DFT results

DFT-LDA gives Ge substituting for P in InPS4 (I-4) (1 in 5) a substitution energy E<sub>sub</sub> of 1.18 eV. DFT-LDA predicts that a neutral silicon-on-germanium antisite defect (Si<sub>Ge</sub>) in 2H-SiGe (36-atom cell) has a computed largest E<sub>g</sub> near the Fermi energy of 0.351 eV and a computed energy separation between the highest filled and lowest empty states of 0.351 eV. In the lab, Si0.5Ge0.5 (alloy, amorphous) shows an optical gap of 1.45 eV (film, hydrogenated a-Si,Ge:H, about 50 at.% Ge, glow discharge, Tauc plot). PW91 predicts that the (11-20) surface of TiAs (P63/mmc) (3.7 Å film) (remark: doubtful: it includes the strain energy of another functional's geometry) has a surface energy of 0.93 J m-2. HSE06 hybrid DFT gives a neutral cadmium vacancy (V<sub>Cd</sub>) in alpha-cadmium diphosphide (24-atom cell) a computed largest E<sub>g</sub> near the Fermi energy of 1.846 eV and a computed energy separation between the highest filled and lowest empty states of 0.000 eV. As measured, undoped CdP2 (phase not stated) has a band gap of 2.02 eV. DFT (PBEsol) gives scandium incorporated on the chromium sublattice (Sc<sub>Cr</sub>) in cuprous chromite (CuCrO<sub>2</sub>) (C2/m) (1 in 8) a total spin magnetic moment of the cell of 3.001 Bohr magnetons and a maximum local spin moment of 2.686 Bohr magnetons. HSE06@PBE predicts that a (010) surface slab of Ga<sub>2</sub>AlNP<sub>2</sub> (about 7 Å thick (on the ordered crystal's own axes)) has an electron affinity (EA) of 3.50 eV. PBE+D3(BJ) predicts that WMoSe<sub>2</sub>Te<sub>2</sub> (Imm2) has a formation energy per atom of -0.38 eV/atom. PET-OMat-S (machine-learned potential) predicts that a neutral Sr vacancy in BaSr2Hf3O9 (P4/mmm) (30-atom cell, from the pure elements) has an energy of formation of 8.03 eV. HSE06@PBE predicts that a neutral phosphorus vacancy (V<sub>P</sub>) in aluminum phosphate (AlPO<sub>4</sub>) (I-4) (under -1% of biaxial strain in the (001) plane, 48-atom cell) (remark: doubtful) has a computed largest E<sub>g</sub> near the Fermi energy of 3.028 eV. As measured, undoped AlPO4 (phase not stated) has an optical gap of 8.1 eV. DFT (PBEsol) gives MgCdF<sub>4</sub> (Cmmm) a lattice parameter a of 6.963 angstrom, a unit-cell parameter b of 6.969 angstrom, a lattice parameter c of 3.241 angstrom, a volumetric mass density of 4.492 g/cm^3, a mean NN distance of 2.035 angstrom and an average distance from Mg to its 6 nearest neighbors of 2.021 angstrom. B3LYP predicts that the MgZn<sub>4</sub>O<sub>5</sub> (110) surface (I4/mmm) (4.3 Å film) has an electron affinity (EA) of 3.02 eV. When Zn0.8Mg0.2O (P63mc) is measured, the electron affinity is 3.7 eV (film, UPS and UV-vis Tauc gap). PBE+D3 gives Ga<sub>2</sub>TeSe (P6<sub>3</sub>mc) an electron band mass of 0.12 m0. DFT (PBE) predicts that As substituting for S in BaS2 (C2/c) (6.25% As) has a maximum local spin moment of 0.208 Bohr magnetons. HSEsol gives a sheet of In3GaSe3S (Cm) (2 layers) (remark: doubtful) an E<sub>vac</sub> − E<sub>VBM</sub> of 6.01 eV. DFT-LDA gives a two-dimensional structure of MgSn<sub>2</sub>GeO<sub>4</sub> (Pm) (1 layer) (remark: doubtful) an electron affinity (EA) of 2.47 eV. DFT (PBE) predicts that the Li<sub>2</sub>MnCoAs<sub>2</sub> (001) surface (P-4m2) (18.7 Å film) (remark: doubtful) has a net magnetization of 0.26 μ_B/atom.